First-principles data

| Crystal | Symmetry | System | Theory | Remark | Calculated band gap [eV] | measured |
|---|---|---|---|---|---|---|
| MgSb4O8 | P-1 | on the lattice of MgBi4O8 | HSE | - | 2.51 | - |
| rhombohedral BiOF | R-3m | at a pressure of 9 GPa | mBJ | - | 4.25 | BiOF (P4/nmm) at ambient pressure: band gap 3.4 eV |
| cubic Cs2PbCrCl6 | Fm-3m | nonmagnetic calculation | r²SCAN | - | 0.00 | - |
| orthorhombic C6H2Cl2N2O | P212121 | - | DD-r²SCANH | - | 4.24 | - |
| triclinic C14H12N2Se4 | P-1 | at a pressure of 2 GPa | HSE06+D3 | - | 1.14 | - |
| C22F14 | C2/m | at 4 GPa | HSE06+D3 | - | 2.97 | C22F14 (P21/c): optical gap 1.78 eV (film, spectroscopic ellipsometry) |
| orthorhombic Mo2Co5Rh | Amm2 | (010) in-plane biaxial strain of +1% | HSE03 | - | 0.00 | - |
| PdTe2Br6 | P-1 | at 8 GPa | r²SCANh | - | 1.46 | - |
| AgCuCoSn | Pmmm | - | GGA-PBEsol | - | 0.00 | - |
| CdS | R3m | - | GGA-PBEsol | - | 1.06 | CdS (P63mc): band gap 2.42 eV |
| RuCoCuAl | P4mm | +3% shear strain between [001] and [110] | DFT-LDA | - | 0.00 | - |
| trigonal MgPb2Zn3Te6 | P3m1 | - | GGA-PBEsol | - | 0.70 | - |
| orthorhombic La2AgAuSn4 | Amm2 | - | r²SCAN | - | 0.00 | - |
| orthorhombic CH3Cl3Sn | Pnma | applied [001]–[010] shear of +3.6% | r²SCANh | - | 5.03 | - |
| monoclinic C5H8F4N2O | C2/c | biaxially strained by +1.5% in the (001) plane, cell otherwise fixed | PBEsol+D3 | - | 4.27 | - |
| C3H6CrN2O6 | P21/m | at 1 GPa | LDA+U | - | 1.44 | - |
| orthorhombic La3Pd4Cu4 | Immm | +1.5% [100] uniaxial strain | GGA-PBEsol | - | 0.00 | - |
| orthorhombic InSbO4 | Cmmm | - | r²SCAN | doubtful: two programs disagree under PBEsol | 1.33 | - |
| MoVS3Se | Pm | - | HSE | - | 0.00 | - |
| cubic Ti2MoRh | Fm-3m | - | HSE | - | 0.00 | - |
| tetragonal SbPSe | P4/nmm | - | HSE | doubtful: it relaxed to a cell whose proportions differ from the given one's by over 8% | 0.00 | - |
| cubic Sr6In2O | Fm-3m | - | GGA-PBEsol | - | 0.00 | - |
| tetragonal Hf5Cd4Al | P4/mmm | (001) in-plane biaxial strain of +0.5% | mBEEF | - | 0.00 | - |
| monoclinic Zr2Nb2Ge3 | C2/m | (001) in-plane biaxial strain of +1.5% | BEEF-vdW | - | 0.00 | - |
| Sn9Si7 | P3m1 | +1.5% biaxial strain in the (0001) plane | r²SCAN | - | 0.00 | - |
| Li2GaMnSe4 | P2/m | no spin | r²SCAN | - | 0.00 | - |
| monoclinic TiPtS3Se | Pm | - | r²SCAN+rVV10 | - | 0.67 | - |
| cubic In2Ge2O7 | Fd-3m | (111) in-plane biaxial strain of +0.75% | HSE | - | 3.10 | unstrained In2Ge2O7 (C2/m): band gap 4.43 eV |
| monoclinic Cd2HgMgTe4 | Cm | - | HSE | - | 1.33 | - |
| Ba2TiGeO6 | P4/mmm | - | HSE | - | 3.57 | - |
| montroydite (HgO) | Pnma | (010) in-plane biaxial strain of -2.4% | GLLB-SC | - | 2.82 | unstrained HgO (Pnma): band gap 2.21 eV (300 K) |
| monoclinic Sn2Ge2SeTe3 | Pm | +1.6% [010] uniaxial strain | HSE | - | 0.72 | - |